Within MACE-MPA-0 (machine-learned potential), Sr2Cu2ZnO2S2 (I4/mmm) is found to have a volume of 16.4 Å³/atom.

trigonal Cd2Mg2SeTe3 (P3m1) was studied in r²SCAN+rVV10, where its volume equals 32.2 Å³/atom.

SrMoO4 (P4/nbm) was studied in vdW-DF, where its volume equals 15.6 Å³/atom. Measurements on SrMoO4 (I41/a) find a volume of 14.64 Å³/atom (298 K, diffraction).

Within HSE06, tetragonal SrCa5Ge2O2 (I4/mmm) is found to have a volume of 21.8 Å³/atom.

SnSiS2Se2 (C2) was studied in r2SCAN, where its volume equals 27.5 Å³/atom.

Within LDA, tetragonal MgInZr8Cu2 (I4/mmm) is found to have a volume of 19.7 Å³/atom.

trigonal Bi4Sb2S3 (P-3m1) (+2.25% biaxial strain in the (0001) plane) was studied in PET-OMat-S+D3(BJ) (machine-learned potential), where its volume equals 28.2 Å³/atom.

Sc4TiVNi6 (C2/m) was studied in BEEF-vdW, where its volume equals 15.2 Å³/atom.

Ti2AlN MAX phase was studied in LDA, where its volume equals 12.5 Å³/atom.

Within r2SCAN, α-copper indium diselenide is found to have a volume of 24.6 Å³/atom. In experiments on CuInSe2 (I-42d), the volume is 24.26 Å³/atom (diffraction).

L10 ZnPt was studied in HSE06, where its volume equals 14.3 Å³/atom. Measurements on it find a volume of 14.40 Å³/atom (diffraction).

orthorhombic PdSnSb2 (Cmmm) was studied in r2SCAN, where its volume equals 24.6 Å³/atom.

Within r2SCAN, trigonal Mg2HgCd3S3Te3 (P31m) is found to have a volume of 29.5 Å³/atom.

trigonal Ce2N2Se (P-3m1) was studied in PET-OMat-S (machine-learned potential), where its volume equals 18.8 Å³/atom.

Within r2SCAN, Ti3CuB4 (Pmmm) is found to have a volume of 9.9 Å³/atom.

Within TM, monoclinic Rb2TlInO4 (P2/m) (-1% biaxial strain in the (010) plane) is found to have a volume of 16.0 Å³/atom.